| formula | space group | system | experiment | method | volume [Å³/atom] |
|---|---|---|---|---|---|
| B1 RbI | - | - | volume 49.21 Å³/atom (diffraction) | PBE | 52.5 |
| 2H-AlN | - | under an applied pressure of 5 GPa | AlN (P63mc) at ambient pressure: volume 10.43 Å³/atom (diffraction) | PBEsol | 10.2 |
| hexagonal TaNb2N3 (tantalum niobium nitride) | P-6m2 | - | - | r2SCAN | 10.8 |
| tetragonal Zr-Ga compound ZrGa3 | I4/mmm | - | volume 17.21 Å³/atom (diffraction) | PBEsol | 16.8 |
| β-Pd3Mg | - | - | - | PBE | 15.6 |
| Cr3Si-type V3Au | - | - | V3Au (Pm-3m): volume 15.57 Å³/atom (diffraction) | PBEsol | 13.9 |
| CaAl2Si2-type BaCd2As2 | P-3m1 | - | - | PBEsol | 26.7 |
| monoclinic HfS2 (hafnium sulfide) | P2_1/c | - | - | PBEsol | 19.4 |
| pyrite-type RhSe2 | Pa-3 | - | volume 17.84 Å³/atom (diffraction) | PBEsol | 17.9 |
| trigonal CaZn2As2 (calcium zinc arsenide) | P-3m1 | under an applied pressure of 2 GPa | CaZn2As2 (P-3m1) at ambient pressure: volume 21.03 Å³/atom (diffraction) | PET-OMAD-S+D3(BJ) (machine-learned potential) | 18.9 |
| cubic NaZnF3 (sodium zinc fluoride) | Pm-3m | - | NaZnF3 (Pnma): volume 11.72 Å³/atom (293 K, diffraction) | PET-OMAD-S (machine-learned potential) | 12.7 |
| bromellite (BeO) | - | - | volume 6.90 Å³/atom (diffraction) | LDA | 6.6 |
| hexagonal Ni-Ag compound NiAg3 | P-6m2 | - | - | EAM (force field) | 15.9 |
| hexagonal NbMoN2 (niobium molybdenum nitride) | P6_3/mmc | - | - | RPBE | 10.7 |
| orthorhombic TiHfSiGe | Cmm2 | - | - | PBEsol | 16.2 |
| trigonal TiWC (titanium tungsten carbide) | P3m1 | - | - | PET-OMat-S (machine-learned potential) | 12.7 |